Task: estimate the r2SCAN result for RhIrPt (space group P3m1).
Answer: cell volume per atom 14 Å^3/atom

Task: estimate the PBE result for KMnAs (space group No. 129).
Answer: maximum local moment m_max 3.63 μB, J_s 0.00 T and E(lowest non-FM order) − E(FM) -320.9 meV per magnetic atom
Experimentally, KMnAs (P4/nmm) has an ordered moment of 4.03 μB (for Mn, at 14 K, by neutron diffraction).

Q: What does r2SCAN give for Mn₆Pt₉Ga₄ (space group No. 12)?
A: The formation enthalpy is -0.7 eV per atom.

Task: estimate the r2SCAN result for ZnTeO₄ (space group No. 82).
Answer: cell volume per atom 20 Å^3/atom

Q: What does HSE06 give for CsCu₂Cl₃ (space group No. 63)?
A: The cell volume per atom is 28 Å^3/atom.
As measured, it has a volume of 26.32 Å³/atom (diffraction).

Task: estimate the r2SCAN+rVV10 result for TaF₅ (tantalum pentafluoride) (space group No. 139).
Answer: shear modulus 18.3 GPa and elastic modulus 45.3 GPa

Q: What does r2SCAN give for PdWO₄ (space group No. 15)?
A: The shear modulus is 39 GPa and the elastic modulus is 97 GPa.

Task: estimate the r2SCAN result for CaIr4ZnB4 (space group F222).
Answer: cell volume per atom 14 Å^3/atom

Task: estimate the r2SCAN result for CsGaSnTe4 (space group I222).
Answer: magnetic moment per atom 0.0 μ_B/atom

Q: What does r2SCAN+rVV10 fit to orders, Monte Carlo give for CsLiMn₂As₂ (space group No. 99) (transition: Néel)?
A: The Néel temperature T_N from a fit to the energies of magnetic orderings is 398 K.

Q: What does PBE give for Ce₃TiP₅ (space group No. 193)?
A: The formation enthalpy is -1.3 eV per atom.

Task: estimate the r2SCAN result for Mg₂ScRuO₆ (space group No. 1).
Answer: maximum local moment m_max 1.59 μB, J_s 0.00 T and E(lowest non-FM order) − E(FM) -20 meV per magnetic atom

Task: estimate the r2SCAN+U result for SrLa3ZnNiO8 (space group Cm).
Answer: calculated minimum vertical gap between the valence and conduction bands 1.23 eV

Q: What does r2SCAN+rVV10 give for Cs₂RbCl₃ (space group No. 123)?
A: The formation enthalpy is -2.3 eV per atom.

Task: estimate the G₀W₀@r2SCAN result for RbYO2 (space group R-3m).
Answer: calculated E_g,dir − E_g (G0W0, no excitonic effects) 0.18 eV

Q: What does r2SCAN give for Ba₂Mn₃CdAs₄ (space group No. 21)?
A: The theoretical density is 5.81 g/cm³, the energy above the convex hull of competing phases is 40 meV atom⁻¹ and the cohesive energy of the solid is 3.54 eV per atom.

Task: estimate the PBE0 result for double perovskite Ba₂CdWO₆.
Answer: formation enthalpy -2.4 eV per atom

Task: estimate the r2SCAN+rVV10 result for InAlSb₂ (space group No. 115).
Answer: bulk modulus B_0 52 GPa

Task: estimate the HSEsol result for NaYSn₂Se₄ (space group No. 12).
Answer: formation enthalpy -1.1 eV per atom

Q: What does r2SCAN give for LiFe2P2 (space group P-4m2)?
A: The cell volume per atom is 17 Å^3/atom.

Task: estimate the r2SCAN+rVV10 result for FeRhSb₅Se (space group No. 1).
Answer: calculated band gap 0.3 eV

Q: What does PBE give for SrPd₂Tl (space group No. 194)?
A: The cell volume per atom is 23 Å^3/atom.

Task: estimate the HSE06 result for AgHg₂AuO₄ (space group No. 2).
Answer: calculated minimum vertical gap between the valence and conduction bands 1.99 eV

Q: What does r2SCAN give for La5As3Te (space group P63/mcm)?
A: The formation enthalpy is -1.4 eV per atom.

Task: estimate the r2SCAN result for Rb₂KUF₆ (space group No. 14).
Answer: theoretical density 4.43 g/cm³ and cohesive energy of the solid 4.64 eV per atom

Task: estimate the r2SCAN+rVV10 result for double perovskite Ca₂CoTeO₆.
Answer: formation enthalpy -2.2 eV per atom

Task: estimate the r2SCAN result for BaNbO₂N (space group No. 26).
Answer: cell volume per atom 14 Å^3/atom

Q: What does r2SCAN give for SrSn2As2 (space group P-3m1)?
A: The magnetic moment per atom is 0.0 μ_B/atom.

Q: What does r2SCAN+rVV10 give for Li(NH₃)Br (space group No. 11)?
A: The magnetic moment per atom is 0.0 μ_B/atom.

Task: estimate the r2SCAN result for LiLuCl₂ (space group No. 194) (without spin polarization).
Answer: theoretical density 5.48 g/cm³ and cohesive energy of the solid 3.78 eV per atom

Task: estimate the r2SCAN result for Mg3NiAs2 (space group P-3m1).
Answer: formation enthalpy -0.3 eV per atom

Q: What does optB86b-vdW give for ZrTi₂S₆ (space group No. 162)?
A: The exfoliation energy is 25.4 meV Å⁻².